DFT results

[HSE06@PBE] CdZn3O4 (P3m1), neutral O vacancy (site 3 of 4), 32-atom cell: computed width of the largest electronic gap close to EF = 1.852 eV, computed energy separation between the highest filled and lowest empty states = 1.852 eV [experiment: CdZn3O4 (alloy, P63mc): band gap = 2.46 eV (film, near-band-edge luminescence)]
[PBEsol0] PbCdTe2 (R-3m, no. 166), neutral vacant Pb site (Va_Pb), supercell of 28 atoms (remark: doubtful): computed width of the largest electronic gap close to EF = 0.862 eV